Formula & Space group & Case & Functional & Remark & Result & lab value \\
\hline
Re3S4Cl & P-1 & +3% biaxial strain in the (001) plane & PBE0@PBE & - & theoretical energy band gap 2.74 eV & - \\
MoSSe & - & free-standing 2D crystal, biaxially strained in plane by +1% & Stillinger-Weber (force field) & - & strain-induced change in total energy 2.328 meV per atom; average in-plane stress (tensile positive) 1.214 N/m & - \\
Y3Sc4N7 & R-3m & R-3m ordered phase, 29% dissimilar pairs & DFT (PBE) & - & ρ 5.011 g/cc; mean NN distance 2.332 Å; cell parameter a 3.317 Å; cell length c 56.82 Å & - \\
rock salt KH & - & - & DFT (PBE) & - & ε(0) 8.4 & - \\
rock salt ZrN & - & - & DFT (PBE) & - & bulk modulus 250 GPa & bulk modulus 249 GPa (cubic rocksalt) \\
NaGaSe2 & I4/mcm & - & DFT-LDA & - & hole effective mass (harmonic mean over directions) 0.600 m_e & - \\
Sr2ZrRuO6 & Amm2 & P = 2 GPa & r2SCAN meta-GGA & doubtful & net magnetization 0.21 μ_B/atom & - \\
WRu3 & Pm-3m & - & BLYP & - & bulk modulus 273 GPa & - \\
MoSTe & R3m & - & DFT-LDA & - & average volume per atom 20.2 Å^3/atom & - \\
ReO3-type AlF3 & - & - & WC & - & theoretical lowest direct band-gap energy E_dir 8.290 eV & AlF3 (R-3c): band gap 11.0 eV (approximate value) \\
TiSeO4 & P2/m & at 7.5 GPa & optB88-vdW+U & - & theoretical energy band gap 1.01 eV & - \\
SnSSe & Cm & - & HSE06@PBE & - & theoretical energy band gap 1.44 eV & SnSSe (alloy, P-3m1): band gap 1.59 eV (nanostructure, diffuse reflectance) \\
GeSe & - & free-standing 2D crystal, biaxially strained in plane by +3% & AM05 & - & ionization potential 4.92 eV & - \\
CoCl2 & - & free-standing 2D crystal, +1.5% uniaxial strain along the shortest lattice vector & DFT (PBE) & - & ionization potential 6.29 eV & - \\
HfTaC2 & P-4m2 & biaxially strained by -1% in the (100) plane & DFT (PBEsol) & - & mean density of states in a window of roughly ±0.2 eV centred on EF 0.327 states/eV per atom; Fermi velocity averaged over the Fermi surface 6.042 10⁵ m/s; strain-induced change in total energy 2.876 meV per atom; mean biaxial stress (tension positive) -3.079 GPa & - \\
TiTa3Co8 & P-4m2 & fixed TiMo3Co8 cell & DFT (PBEsol) & - & theoretical energy band gap 0.00 eV & - \\